{"compound": "monoclinic Pd2Co5", "space_group": "#12", "method": "EAM (force field)", "VRH shear modulus G [GPa]": 54.41, "VRH-averaged elastic modulus E [GPa]": 148.4, "isotropic Poisson ratio (VRH)": 0.364, "polycrystalline P-wave velocity [km/s]": 5.110, "polycrystalline shear wave velocity [km/s]": 2.363, "elastic-constant Debye temperature TD [K]": 342.8}
{"compound": "trigonal AlGa2P2Sb", "space_group": "#156", "method": "PET-OMat-S (machine-learned potential)", "VRH shear modulus G [GPa]": 36.74, "VRH-averaged elastic modulus E [GPa]": 92.04, "elastic constant C11 [GPa]": 114.6, "elastic constant C12 [GPa]": 35.67, "elastic constant C13 [GPa]": 31.29, "elastic constant C33 [GPa]": 132.9}
{"compound": "tetragonal AlVMo", "space_group": "#107", "method": "PET-OMat-S (machine-learned potential)", "VRH shear modulus G [GPa]": 65.85, "VRH-averaged elastic modulus E [GPa]": 174.0, "elastic constant C11 [GPa]": 248.7, "elastic constant C12 [GPa]": 142.2, "elastic constant C13 [GPa]": 122.3, "elastic constant C33 [GPa]": 204.3}
{"compound": "wurtzite InN", "space_group": "P63mc", "method": "PBEsol", "remark": "doubtful", "VRH shear modulus G [GPa]": 52.81, "VRH-averaged elastic modulus E [GPa]": 140.2, "elastic constant C11 [GPa]": 212.4, "elastic constant C12 [GPa]": 107.8, "elastic constant C13 [GPa]": 88.18, "elastic constant C33 [GPa]": 222.1, "lab value": "C12 = 104 GPa (298 K); InN (P63mc): C11 = 225 GPa (film, grazing-incidence inelastic x-ray scattering), C13 = 108 GPa (film, grazing-incidence inelastic x-ray scattering), C33 = 265 GPa (film, grazing-incidence inelastic x-ray scattering)"}
{"compound": "orthorhombic Hg2CdS3", "space_group": "#44", "method": "Stillinger-Weber (force field)", "VRH shear modulus G [GPa]": 29.33, "VRH-averaged elastic modulus E [GPa]": 76.64, "isotropic Poisson ratio (VRH)": 0.306, "polycrystalline P-wave velocity [km/s]": 3.947, "polycrystalline shear wave velocity [km/s]": 2.086, "elastic-constant Debye temperature TD [K]": 237.3}
{"compound": "TaNbVN3", "space_group": "P-6", "method": "PET-OMat-S (machine-learned potential)", "VRH shear modulus G [GPa]": 140.7, "VRH-averaged elastic modulus E [GPa]": 360.8, "elastic constant C11 [GPa]": 447.2, "elastic constant C12 [GPa]": 215.5, "elastic constant C13 [GPa]": 150.9, "elastic constant C33 [GPa]": 562.8}
{"compound": "LaSi2TaO8", "space_group": "I-4m2", "method": "PBEsol", "VRH shear modulus G [GPa]": 71.48, "VRH-averaged elastic modulus E [GPa]": 191.0, "elastic constant C11 [GPa]": 356.3, "elastic constant C12 [GPa]": 52.24, "elastic constant C13 [GPa]": 128.3}
{"compound": "tetragonal CuAgCl2", "space_group": "#123", "method": "SevenNet-l3i5 (machine-learned potential)", "VRH shear modulus G [GPa]": 6.95, "VRH-averaged elastic modulus E [GPa]": 19.94, "elastic constant C11 [GPa]": 60.92, "elastic constant C12 [GPa]": 46.85, "elastic constant C13 [GPa]": 47.80, "elastic constant C33 [GPa]": 59.00}
{"compound": "Ni2PI", "space_group": "P3m1", "method": "MACE-MPA-0 (machine-learned potential)", "remark": "doubtful: it relaxed to a cell whose proportions differ from the given one's by over 8%", "VRH shear modulus G [GPa]": 9.61, "VRH-averaged elastic modulus E [GPa]": 25.48, "elastic constant C11 [GPa]": 66.08, "elastic constant C12 [GPa]": 34.22, "elastic constant C13 [GPa]": 8.03, "elastic constant C33 [GPa]": 25.14}
{"compound": "tetragonal Co3Ru3MoTa", "space_group": "#99", "method": "MACE-MPA-0 (machine-learned potential)", "VRH shear modulus G [GPa]": 117.3, "VRH-averaged elastic modulus E [GPa]": 304.3, "elastic constant C11 [GPa]": 352.7, "elastic constant C12 [GPa]": 184.7, "elastic constant C13 [GPa]": 200.3, "elastic constant C33 [GPa]": 375.3}
{"compound": "orthorhombic V3HfO8", "space_group": "#71", "method": "SevenNet-l3i5 (machine-learned potential)", "VRH shear modulus G [GPa]": 87.00, "VRH-averaged elastic modulus E [GPa]": 230.5}
{"compound": "cubic perovskite SnSrO3", "method": "PBEsol", "VRH shear modulus G [GPa]": 89.52, "VRH-averaged elastic modulus E [GPa]": 220.0, "elastic constant C11 [GPa]": 270.9, "elastic constant C12 [GPa]": 67.52, "elastic constant C44 [GPa]": 82.23}
{"compound": "trigonal InSc2N3", "space_group": "#164", "method": "PBE", "VRH shear modulus G [GPa]": 114.6, "VRH-averaged elastic modulus E [GPa]": 285.2, "elastic constant C11 [GPa]": 372.8, "elastic constant C12 [GPa]": 103.3, "elastic constant C13 [GPa]": 89.54}
{"compound": "orthorhombic Al2CoLa", "space_group": "#65", "method": "PET-OMat-S (machine-learned potential)", "VRH shear modulus G [GPa]": 23.70, "VRH-averaged elastic modulus E [GPa]": 63.28}
{"compound": "Si5C4Ge", "space_group": "I-4m2", "method": "MACE-MPA-0 (machine-learned potential)", "VRH shear modulus G [GPa]": 87.18, "VRH-averaged elastic modulus E [GPa]": 223.4, "elastic constant C11 [GPa]": 330.5, "elastic constant C12 [GPa]": 45.55, "elastic constant C13 [GPa]": 127.6, "elastic constant C33 [GPa]": 271.4}
{"compound": "Ti2CSi", "space_group": "Pmm2", "method": "MACE-MPA-0 (machine-learned potential)", "VRH shear modulus G [GPa]": 19.65, "VRH-averaged elastic modulus E [GPa]": 55.99, "isotropic Poisson ratio (VRH)": 0.425, "polycrystalline P-wave velocity [km/s]": 5.979, "polycrystalline shear wave velocity [km/s]": 2.159, "elastic-constant Debye temperature TD [K]": 307.6}
{"compound": "L10 NiFe", "space_group": "P4/mmm", "method": "CHGNet 0.3.0 (machine-learned potential)", "VRH shear modulus G [GPa]": 28.72, "VRH-averaged elastic modulus E [GPa]": 79.01, "elastic constant C11 [GPa]": 163.2, "elastic constant C12 [GPa]": 43.74, "elastic constant C13 [GPa]": 103.7, "elastic constant C33 [GPa]": 145.4}
{"compound": "orthorhombic Al2Ga2InSb5", "space_group": "#44", "method": "PBEsol", "VRH shear modulus G [GPa]": 27.51, "VRH-averaged elastic modulus E [GPa]": 69.86}
{"compound": "orthorhombic NbTiTa2O8", "space_group": "#44", "method": "PET-OMat-S (machine-learned potential)", "VRH shear modulus G [GPa]": 92.44, "VRH-averaged elastic modulus E [GPa]": 243.3}
{"compound": "trigonal ordered Sn1.5Ge0.5C", "space_group": "#156", "method": "PET-OMAD-S (machine-learned potential)", "VRH shear modulus G [GPa]": 37.95, "VRH-averaged elastic modulus E [GPa]": 99.69, "elastic constant C11 [GPa]": 134.9, "elastic constant C12 [GPa]": 59.33, "elastic constant C13 [GPa]": 63.21, "elastic constant C33 [GPa]": 165.5}
{"compound": "orthorhombic AlCuAg2", "space_group": "#25", "method": "SevenNet-l3i5 (machine-learned potential)", "VRH shear modulus G [GPa]": 20.39, "VRH-averaged elastic modulus E [GPa]": 57.36}
{"compound": "cubic Eu3BaO4", "space_group": "#221", "method": "PBE", "VRH shear modulus G [GPa]": 52.30, "VRH-averaged elastic modulus E [GPa]": 130.5, "elastic constant C11 [GPa]": 166.9, "elastic constant C12 [GPa]": 45.81, "elastic constant C44 [GPa]": 47.41, "max. atomic spin moment ms [Bohr magnetons]": 6.639}
{"compound": "triclinic V3HfSe8", "space_group": "#1", "method": "MACE-MPA-0 (machine-learned potential)", "VRH shear modulus G [GPa]": 23.46, "VRH-averaged elastic modulus E [GPa]": 61.01, "isotropic Poisson ratio (VRH)": 0.300, "polycrystalline P-wave velocity [km/s]": 3.564, "polycrystalline shear wave velocity [km/s]": 1.904, "elastic-constant Debye temperature TD [K]": 231.0}
{"compound": "TlRbAu2O4", "space_group": "Amm2", "method": "MACE-MPA-0+D3(BJ) (machine-learned potential)", "remark": "doubtful: it relaxed to a cell whose proportions differ from the given one's by over 8%", "VRH shear modulus G [GPa]": 14.09, "VRH-averaged elastic modulus E [GPa]": 37.28, "isotropic Poisson ratio (VRH)": 0.323, "polycrystalline P-wave velocity [km/s]": 2.637, "polycrystalline shear wave velocity [km/s]": 1.349, "elastic-constant Debye temperature TD [K]": 165.6}
{"compound": "rock-salt HfN", "space_group": "Fm-3m", "method": "PET-OMAD-S (machine-learned potential)", "VRH shear modulus G [GPa]": 159.6, "VRH-averaged elastic modulus E [GPa]": 398.4, "energy difference ΔE with respect to the P63/mmc phase [meV atom⁻¹]": -28.30, "isotropic Poisson ratio (VRH)": 0.248, "polycrystalline P-wave velocity [km/s]": 5.822, "polycrystalline shear wave velocity [km/s]": 3.369, "lab value": "shear modulus = 202 GPa (cubic), Young's modulus = 411 GPa (rock salt), Poisson's ratio = 0.25 (cubic)"}
{"compound": "YSc2AlN4", "space_group": "P2/m", "method": "PET-MAD-S 1.6+D3(BJ) (machine-learned potential)", "VRH shear modulus G [GPa]": 137.7, "VRH-averaged elastic modulus E [GPa]": 332.6, "isotropic Poisson ratio (VRH)": 0.208, "polycrystalline P-wave velocity [km/s]": 8.857, "polycrystalline shear wave velocity [km/s]": 5.379, "elastic-constant Debye temperature TD [K]": 785.7}
{"compound": "rhombohedral Sb", "method": "LDA", "VRH shear modulus G [GPa]": 29.29, "VRH-averaged elastic modulus E [GPa]": 71.95, "elastic constant C11 [GPa]": 102.7, "elastic constant C12 [GPa]": 28.10, "elastic constant C13 [GPa]": 26.72, "elastic constant C33 [GPa]": 51.17, "lab value": "shear modulus = 20.7 GPa (A7), Young's modulus = 77.9 GPa (298 K), C11 = 101.3 GPa (single crystal, 295 K), C12 = 31.4 GPa (trigonal, single crystal, 298 K), C13 = 26.4 GPa (single crystal, 298 K), C33 = 44.6 GPa (single crystal, 298 K)"}
{"compound": "wurtzite AlN", "space_group": "P63mc", "method": "PET-OMat-S+D3(BJ) (machine-learned potential)", "VRH shear modulus G [GPa]": 123.6, "VRH-averaged elastic modulus E [GPa]": 306.3, "energy relative to the rock-salt phase [meV atom⁻¹]": -106.1, "isotropic Poisson ratio (VRH)": 0.239, "Vickers hardness HV from an empirical formula [GPa]": 18.66, "polycrystalline P-wave velocity [km/s]": 10.50, "lab value": "shear modulus = 137 GPa (ceramic, 298 K, hot-pressed), Young's modulus = 345 GPa (298 K), Poisson's ratio = 0.25 (ceramic, 298 K), Vickers hardness = 1200 kgf/mm² (hexagonal), longitudinal speed of sound = 10.73 km/s (ceramic, sample density 3.254 g/cm3)"}
{"compound": "trigonal Zn3BeS3Se", "space_group": "#156", "method": "PET-OMat-S (machine-learned potential)", "VRH shear modulus G [GPa]": 35.03, "VRH-averaged elastic modulus E [GPa]": 89.71, "elastic constant C11 [GPa]": 112.0, "elastic constant C12 [GPa]": 47.08, "elastic constant C13 [GPa]": 36.65, "elastic constant C33 [GPa]": 150.2}
{"compound": "tetragonal Hf2Ba2N3F3", "space_group": "#115", "method": "PET-MAD-S 1.6+D3(BJ) (machine-learned potential)", "VRH shear modulus G [GPa]": 73.91, "VRH-averaged elastic modulus E [GPa]": 186.2, "elastic constant C11 [GPa]": 249.0, "elastic constant C12 [GPa]": 79.99, "elastic constant C13 [GPa]": 68.95, "elastic constant C33 [GPa]": 229.1}
{"compound": "rhombohedral Al3ScO6", "space_group": "#148", "method": "SevenNet-0 (machine-learned potential)", "VRH shear modulus G [GPa]": 106.1, "VRH-averaged elastic modulus E [GPa]": 272.4, "highest phonon frequency at q = 0 for the cell used in the calculation [1/cm]": 755.1, "energy relative to the ordered R3 structure [meV atom⁻¹]": 12.78, "isotropic Poisson ratio (VRH)": 0.284, "polycrystalline P-wave velocity [km/s]": 9.523}
{"compound": "cubic Sc4ZnCdO8", "space_group": "#216", "method": "PBEsol", "VRH shear modulus G [GPa]": 64.23, "VRH-averaged elastic modulus E [GPa]": 169.5, "elastic constant C11 [GPa]": 219.0, "elastic constant C12 [GPa]": 125.5, "elastic constant C44 [GPa]": 79.45}